DFT results

LaCu3S3 (R-3, no. 148) | MACE-MPA-0 (machine-learned potential) | C44: 26.36 GPa | Voigt-Reuss-Hill Poisson ratio ν_VRH: 0.293 | polycrystalline longitudinal sound velocity: 4.519 km s⁻¹ | polycrystalline transverse sound velocity: 2.446 km s⁻¹ | Debye temperature derived from elastic moduli: 303.9 K
Cd4Mg4Te7Se (P3m1, no. 156) | RPBE | CBM effective mass: 0.13 m_0
wurtzite GaAs (P63mc) | MACE-MPA-0 (machine-learned potential) | incompressibility: 66 GPa; vs lab value: GaAs (F-43m): bulk modulus 74.8 GPa (single crystal, 300 K, from single-crystal elastic constants)
bcc V | RPBE | average DOS within approximately ±0.2 eV of the Fermi level: 1.851 states/eV per atom | average band velocity magnitude at EF: 3.750 10⁵ m/s | G_VRH: 39.20 GPa | modulus of elasticity (Hill average): 109.3 GPa | C11: 248.3 GPa | C12: 133.0 GPa; vs lab value: shear modulus 46.7 GPa (A2), Young's modulus 130 GPa (293 K), C11 228 GPa (single crystal, 300 K), C12 119 GPa (cubic, single crystal, 293 K)
MgCdW2O6 (R3) | PET-OMAD-S (machine-learned potential) | average volume per atom: 11.3 Å^3/atom
InBr3, sheet | PW91 | theoretical energy band gap: 3.05 eV
HfZrGe2O8 (I-4, no. 82), +2% biaxial (001) strain at constant perpendicular cell length | PBE | CBM effective mass: 0.80 m_0
In2AlSb3 (P3m1, no. 156) | GW (G0W0 from PBE) | theoretical energy band gap: 0.74 eV